First-principles data

| formula | space group | case | method | remark | result | experimental value |
|---|---|---|---|---|---|---|
| Ga4BAs5 | I-4 | Bi substituting for As (next to 4 Ga), 1 in 15 | hybrid DFT (HSE06) | - | computed widest band gap in the vicinity of the Fermi level 1.572 eV; computed HOMO-LUMO gap 1.572 eV | - |
| Ga5AlAs4Sb2 | Pmm2 | P substituting for Sb (next to 2 Al and 2 Ga), 25% P | DD-RSH-CAM | doubtful: the k-mesh, or the interpolation on it, may be too coarse | computed widest band gap in the vicinity of the Fermi level 1.177 eV; computed HOMO-LUMO gap 1.177 eV | - |
| Ga4 N3 P1 | Pmn21 | neutral Ga vacancy (site 3 of 3), 32-site supercell | N12 | - | computed widest band gap in the vicinity of the Fermi level 1.108 eV; computed HOMO-LUMO gap 0.060 eV | - |
| Cu1 S8 Sc4 Y1 | R3m | S-site P (next to 1 Cu and 3 Sc), 1/16 substitution | WC | - | computed widest band gap in the vicinity of the Fermi level 0.768 eV; computed HOMO-LUMO gap 0.000 eV | - |
| As1 Cd1 Ge1 P1 | Cc | P-site Si, 1/8 substitution | hybrid DFT (HSE06) | - | computed widest band gap in the vicinity of the Fermi level 0.758 eV; computed HOMO-LUMO gap 0.000 eV | - |
| Br4 Cl2 Ni1 Rb2 | I4/mmm | Ni-site Co, 1/4 substitution | ωB97X | - | computed widest band gap in the vicinity of the Fermi level 4.682 eV; computed HOMO-LUMO gap 4.682 eV; net spin magnetization integrated over the cell 1 μB; maximum site-projected spin moment 1.428 μB | - |
| Pt1 S3 Se1 Zr1 | P3m1 | neutral Pt vacancy, 24-site supercell | HSE06+D3 | - | computed widest band gap in the vicinity of the Fermi level 0.776 eV; computed HOMO-LUMO gap 0.776 eV | - |
| lutetium orthovanadate | C2/c | Lu-site La, 1/4 substitution | TASK | - | computed widest band gap in the vicinity of the Fermi level 3.358 eV; computed HOMO-LUMO gap 3.358 eV | undoped LuVO4 (I41/amd): band gap 3.8 eV (single crystal) |
| Ag1 S2 | P2/c | neutral S vacancy (site 1 of 2), 24-site supercell | TASK | - | computed widest band gap in the vicinity of the Fermi level 1.561 eV; computed HOMO-LUMO gap 0.178 eV | - |
| Ca1 P2 Sr1 Zn1 | Cmc21 | - | r2SCAN+D4 | - | computed widest band gap in the vicinity of the Fermi level 1.173 eV; computed HOMO-LUMO gap 1.173 eV | - |
| Sb2STe2 | R-3m | As substituting for Sb, 1 in 14 | HSE06+D3(BJ) | - | computed widest band gap in the vicinity of the Fermi level 0.464 eV; computed HOMO-LUMO gap 0.464 eV | - |
| ordered Mg0.25Zn0.75S0.75Te0.25 | Pm | neutral Zn vacancy (site 2 of 3), 32-site supercell | TM | - | computed widest band gap in the vicinity of the Fermi level 1.666 eV; computed HOMO-LUMO gap 0.000 eV | - |
| CaGeO3 wollastonite | P-1 | Au substituting for Ge (site 2 of 3), 1 in 6 | GW (G0W0 from r2SCAN) | doubtful | computed widest band gap in the vicinity of the Fermi level 2.141 eV | - |
| Ag3 As2 Fr1 Rb2 | R-3m | As-site Se, 1/8 substitution | DFT (PBEsol) | - | computed widest band gap in the vicinity of the Fermi level 1.148 eV; computed HOMO-LUMO gap 0.000 eV | - |
| cesium tribromide | Pnma | - | DFT-LDA | - | computed widest band gap in the vicinity of the Fermi level 2.219 eV; computed HOMO-LUMO gap 2.219 eV | - |
| Al5 As25 B5 Ga13 Si2 | Cm | middle impurity pair | DFT (PBEsol) | - | computed widest band gap in the vicinity of the Fermi level 0.655 eV; computed HOMO-LUMO gap 0.000 eV | - |
| orthorhombic silicon diphosphide | Pnma | - | rVV10 | - | computed widest band gap in the vicinity of the Fermi level 1.232 eV; computed HOMO-LUMO gap 1.232 eV | optical gap 2.06 eV (5.5 K, A-exciton photoluminescence) |
| Ba2LaTaO6 | C2/m | Rb substituting for Ba, 8.33% Rb | hybrid DFT (HSE06) | - | computed widest band gap in the vicinity of the Fermi level 4.842 eV; net spin magnetization integrated over the cell 1 μB; maximum site-projected spin moment 0.084 μB | - |
| Cl1 I1 Nb1 Se2 | P-1 | - | HSE06+D3(BJ) | - | computed widest band gap in the vicinity of the Fermi level 1.800 eV; computed HOMO-LUMO gap 1.800 eV | - |
| B2 Ca1 O6 Si1 | R-3 | - | SCAN+rVV10 | - | computed widest band gap in the vicinity of the Fermi level 6.589 eV; computed HOMO-LUMO gap 6.589 eV | - |
| Cd3 Hg1 S7 Zn3 | R3m | - | DFT (PBEsol) | - | computed widest band gap in the vicinity of the Fermi level 0.637 eV; computed HOMO-LUMO gap 0.637 eV | - |
| Bi1 S4 Tl2 Y1 | P2/m | Bi-site Sn, 1/4 substitution | hybrid DFT (HSE06) | doubtful | computed widest band gap in the vicinity of the Fermi level 0.446 eV | - |
| At1 Ba1 H1 | P4/nmm | - | hybrid DFT (HSE06) | - | computed widest band gap in the vicinity of the Fermi level 3.549 eV; computed HOMO-LUMO gap 3.549 eV | - |
| Mn1 Na2 Se4 Si1 | P-4 | - | GW (G0W0 from r2SCAN) | - | computed widest band gap in the vicinity of the Fermi level 3.274 eV; computed HOMO-LUMO gap 3.274 eV | - |